First-principles data

Formula  Symmetry  System  Theory  Remark  Result  measured
Cd2Cs2Te3  P2_12_12_1, No. 19  -  r2SCAN+rVV10  -  net magnetic moment μ 0.0 μB per atom  -
half-Heusler NiZrGe  -  -  r2SCAN+rVV10  -  bulk elastic modulus 153 GPa  -
Tm5S7  C2/m, No. 12  -  r2SCAN+rVV10  -  minimum plasma energy over polarizations 2.02 eV; middle principal plasma frequency normalised by the highest 0.71; fraction of incident solar radiation absorbed by a flat surface 77 %; daylight transmittance at a film thickness of 10 nm 92 %; Q_LSP (−ε′/ε″) at 1064 nm 0.00; spectral reflectance at 1064 nm 30 %  -
Co3Ge  P6_3/mmc, No. 194  -  DFT (r2SCAN)  the magnetic order is undecided  largest site-resolved magnetic moment 1.56 Bohr magnetons; magnetic polarization J 1.13 T; magnitude of the spin polarization at the Fermi level 52 %; E(lowest non-FM order) − E(FM) 1 meV per magnetic atom  -
SrAcGaTiO6  P4/nmm  (111) surface  DFT (r2SCAN)  -  surface energy γ 1.4 J m⁻²  -
Ga2Se5  I4/m  gap: own, wavelength: 800, thickness: 500  r2SCAN with independent particles and r2SCANh's gap  -  spread of the absorption onset energy E_onset between polarisations 0.10 eV; α at λ = 800 nm 0.00 per μm; photovoltaic efficiency limit for an absorber thickness of 500 nm 13.2 %; IPA optical dielectric constant 9.27  -
(210)-oriented Al5Ni4Mn7 surface  P-43m, No. 215  -  DFT (r2SCAN)  -  surface energy γ 1.9 J m⁻²  -
Ba2PdP2O8  C2/m, No. 12  -  PBEsol, with the gap widened to HSE06's  -  ion-clamped dielectric constant (Eg increased to the HSE06 value) 2.8; static dielectric constant with the band gap corrected to the HSE06 value 7.3  -
CaHf2N3  Pnma  -  DFT (r2SCAN)  -  ρ 9.91 g/cm3; formation energy ΔEcp relative to the most competing phases 85 meV per atom; crystal binding energy relative to isolated atoms 6.64 eV atom⁻¹; electronic density of states at the Fermi level N(EF) 0.16 per eV per atom  -
CdSbAs  I2_12_12_1, No. 24  temperature: 600, bands: hse06  Boltzmann transport with scattering in proportion to the density of states (r2SCAN's bands fitted to HSE06's, with spin-orbit coupling)  -  thermopower of the undoped material at 600 K with DOS-proportional scattering -240 μV K⁻¹  -
ReErO5  C222_1, No. 20  -  PBE0  -  ρ 6.61 g/cm3; formation energy ΔEcp relative to the most competing phases 37 meV per atom  -
(010)-oriented AuNaKSb surface  Pmmn, No. 59  -  r2SCAN+rVV10  -  IP 2.5 eV  -
tetragonal LaVO4  I41/amd  -  r2SCAN+U  -  mean atomic volume 15 A^3/atom  LaVO4 (P21/c): volume 13.90 Å³/atom (293 K, diffraction)
WSnO4  I4_1/a, No. 88  -  hybrid DFT (HSE06)  -  computed energy band gap 3.2 eV  WSnO4 (β, cubic, P213): band gap 2.6 eV
RhInO3 perovskite  -  -  revTPSS  -  ρ 7.95 g/cm3  -
Ti2Hf3GeB8  P-6m2, No. 187  -  DFT (PBEsol)  -  mean atomic volume 10 A^3/atom  -
Nd2LaCaTe4  P4/mmm, No. 123  -  DFT (r2SCAN)  -  formation energy -1.8 eV atom⁻¹  -
Ga2MgGeN4  Cmc2_1, No. 36  -  DD-r2SCANH with spin-orbit coupling  -  computed energy band gap 3.9 eV  -
WSc2O6  P2/c, No. 13  -  r2SCANh  -  computed energy band gap 4.5 eV  -
NaTaNb2O5F6  C2/c  -  r2SCANh  -  mean atomic volume 15 A^3/atom  -
ZrMoC2  R3m  -  DFT (r2SCAN)  -  formation energy -0.5 eV atom⁻¹  -
Mo2O5F2  Fmm2, No. 42  -  DFT (r2SCAN)  -  net magnetic moment μ 0.0 μB per atom  -
Ti3ZrN3  C2/m, No. 12  -  isotropic Eliashberg theory in r2SCAN  -  r2SCAN-based isotropic Migdal–Eliashberg critical temperature corrected for spin-orbit interaction where applicable 1.5 K  -
NbTiTe3  Cm, No. 8  -  r2SCAN+D4  -  bulk elastic modulus 37 GPa  -